formula & space group & case & functional & result & measured \\
\hline
FrK$_{2}$NbO$_{4}$ & I-42m, tetragonal & applied [110]–[001] shear of +1.5% & HSE06 & calculated minimum vertical band gap 5.072 eV; harmonic mean of the directional hole effective masses 2.794 mₑ; energy relative to the unstrained structure 0.197 meV per atom; shear stress τ 0.203 GPa & - \\
RuCu$_{2}$Al$_{3}$ & P-3m1, trigonal & - & PBEsol+DMFT & largest paramagnetic-state d-shell local moment at long times 0.100 μ_B; largest unscreened (instantaneous) d-shell local moment 1.348 μ_B; effective mass enhancement 1.075 & - \\
C$_{8}$O$_{4}$Te$_{2}$ & Pnnm, orthorhombic & (001) biaxial strain, ε = +2% & r2SCAN+D3(BJ) & lowest ω$_{opt}$(Γ) (< 0 if imaginary) 19.86 cm^-1 & - \\
Pd$_{9}$Ni$_{2}$Au & P4/mmm, tetragonal & under 12 GPa & LDA & DOS near E$_{F}$ (about ±0.4 eV) 1.478 states/eV per atom; spin polarization near E$_{F}$ -26.39 %; maximum local spin moment 0.756 μ_B & - \\
Ta$_{4}$Pt$_{5}$Pd & P4/mmm, tetragonal & - & r2SCAN & E$_{f}$ -0.61 eV atom⁻¹ & - \\
TaNb$_{2}$W$_{4}$Cu & R-3m, rhombohedral & - & r2SCAN & crystallographic density D$_{x}$ 14.96 g cm⁻³; nearest-neighbor distance averaged over all atoms 2.689 Å; lattice parameter a 4.496 Å; unit-cell parameter c 22.18 Å; mean distance between the copper site and the 8 closest atoms 2.746 Å & - \\
HfVSb & I4/mmm, tetragonal & - & PBEsol & V/N 18.7 Å3/atom & - \\
Ag$_{2}$CdSiS$_{4}$ & I-42m, tetragonal & - & PBEsol & calculated energy gap 0.95 eV & Ag2CdSiS4 (Pmn21): band gap 2.56 eV (powder, diffuse reflectance) \\
C$_{2}$H$_{6}$Hg$_{2}$O$_{6}$S$_{2}$ & C2/c, monoclinic & under 4.5 GPa & MACE-MPA-0+D3(BJ) (machine-learned potential) & lowest ω$_{opt}$(Γ) (< 0 if imaginary) 31.73 cm^-1 & - \\
MnPtRh$_{2}$ & P4/mmm, tetragonal & under 2.5 GPa & LDA+SOC & net magnetic moment μ 0.72 μ_B/atom & - \\
In5BP3Sb3 & P3m1 & - & r2SCAN & V/N 27.5 Å3/atom & - \\
Y2FeMoCSi2 & Cm & - & HSE12+SOC & calculated energy gap 0.00 eV & - \\
Ti4O5 & I4/m & -1% biaxial strain in the (001) plane & r2SCAN & lattice parameter a 6.530 Å; unit-cell parameter c 4.162 Å; crystallographic density D$_{x}$ 5.080 g cm⁻³; nearest-neighbor distance averaged over all atoms 2.018 Å; minimum distance from Ti to its nearest neighbors 1.987 Å; distance from titanium to the furthest atom in its first coordination sphere 2.121 Å & unstrained TiO1.25 (I4/m): a = 6.594 Å (ordered tetragonal superstructure, long annealed at 700 and 400 C) \\
Sc$_{4}$SbS$_{2}$ & Cmcm, orthorhombic & - & r2SCAN & calculated energy gap 0.00 eV & - \\
CaY$_{2}$Au$_{2}$AgIn$_{3}$ & Imm2, orthorhombic & - & BEEF-vdW & calculated energy gap 0.00 eV & - \\
CrFePt6 & P4/mmm, #123 & -0.8% (110) biaxial strain & PBEsol & DOS near E$_{F}$ (about ±0.2 eV) 1.244 states/eV per atom; spin polarization near E$_{F}$ 26.67 %; maximum local spin moment 3.231 μ_B; energy relative to the unstrained structure 2.058 meV per atom; average in-plane stress (tensile positive) -2.840 GPa & - \\